Computed values

NbW₈(100) surface (space group I4/mmm, No. 139), 4.8 Å thick film; DFT (PBEsol); calculated band gap: 0.00 eV
Hf₅In(101̄0) surface (space group P6̄2m, No. 189), 18.8 Å thick film; hybrid DFT (HSE06); calculated band gap: 0.00 eV
YHOS (space group P21/m); DD-r2SCANH; calculated band gap: 4.36 eV
BiSe2 (space group C2/m), sheet, 2 layers; HSEsol+SOC; calculated band gap: 0.98 eV
ZrSe2 (space group Fd-3m); hybrid DFT (HSE06); calculated band gap: 0.66 eV [experiment: ZrSe2 (1T, P-3m1): band gap = 1.2 eV]
ScPd2Cu (space group I4/mmm), (100) surface, 6.0 Å film; hybrid DFT (HSE06); calculated band gap: 0.00 eV
Sr2CrN3 (space group P-1), (001) surface, 12.1 Å film; TASK; calculated band gap: 1.39 eV
AuO (space group P21/c), (110) surface, 10.9 Å film; hybrid DFT (HSE06); calculated band gap: 0.52 eV
ordered Mg₀.₅Hg₀.₅S (space group Pmc2₁, No. 26); HSEsol; calculated band gap: 2.09 eV
WC-type SeZr; hybrid DFT (HSE06); calculated band gap: 0.00 eV
MgOsO4 (space group Cmmm); HSE12+SOC; calculated band gap: 2.32 eV
Al₈Rh(100) surface (space group I4/mmm, No. 139), 16.8 Å thick film; DFT (PBEsol); calculated band gap: 0.00 eV
ordered GeS₀.₅Se₀.₅ (space group P2₁/c, No. 14), nanosheet, 2-layer stack; hybrid DFT (HSE06); calculated band gap: 1.88 eV [experiment: bulk GeS0.5Se0.5 (alloy, Pnma): band gap = 1.28 eV (optical absorption)]
BiIn₂Sb (space group P4mm, No. 99); hybrid DFT (HSE06); calculated band gap: 0.00 eV
BaO₈SrW₂ (space group I4̄m2, No. 119); hybrid DFT (HSE06); calculated band gap: 6.20 eV
NiV2O6 (space group C2/c), (001) surface, 10.6 Å film; hybrid DFT (HSE06) (remark: doubtful: two programs disagree under PBEsol); calculated band gap: 3.94 eV
Br₄CsF₂RbV (space group I4̄m2, No. 119); hybrid DFT (HSE06); calculated band gap: 2.58 eV
TaO (space group Pm-3m), (110) surface, 15.8 Å film; AM05; calculated band gap: 0.00 eV
BC₃Sc₃(110) surface (space group P4/mmm, No. 123), 9.3 Å thick film; r2SCAN+rVV10; calculated band gap: 0.00 eV
Co₂FeNi₂Pt₅ (space group P4/mmm, No. 123); DFT (PBEsol); calculated band gap: 0.00 eV
Pd6AgGa2 (space group Fmmm); hybrid DFT (HSE06); calculated band gap: 0.00 eV
Ni₅Pd(101̄0) surface (space group P3̄m1, No. 164), 4.4 Å thick film; DFT (r2SCAN); calculated band gap: 0.00 eV
CaGa₂Ru(010) surface (space group Pnma, No. 62), 10.2 Å thick film; DFT (r2SCAN); calculated band gap: 0.00 eV
Rh₃Sn(111) surface (space group Pm3̄m, No. 221), 11.3 Å thick film; hybrid DFT (HSE06); calculated band gap: 0.00 eV
H₂Ta(111) surface (space group Fm3̄m, No. 225), 15.6 Å thick film; DFT (PBEsol); calculated band gap: 0.00 eV
Ge₄Ni(101) surface (space group P4/nbm, No. 125), 3.8 Å thick film; hybrid DFT (HSE06); calculated band gap: 0.00 eV
CrNb₂Ru₃ (space group R3̄m, No. 166); vdW-DF-C09; calculated band gap: 0.00 eV
CoPt₄(110) surface (space group I4/m, No. 87), 12.9 Å thick film; hybrid DFT (HSE06); calculated band gap: 0.00 eV
VSe2 (space group R3m), sheet, 2 layers; r2SCAN+D3(BJ); calculated band gap: 0.28 eV
FeSbSe(010) surface (space group P2₁/c, No. 14), 9.0 Å thick film; hybrid DFT (HSE06); calculated band gap: 0.16 eV
AsCaMg₂Sb (space group P3m1, No. 156); DFT (PBEsol); calculated band gap: 0.94 eV
HfSTe (space group P3m1, No. 156), nanosheet, 3-layer stack; HSE12s; calculated band gap: 0.35 eV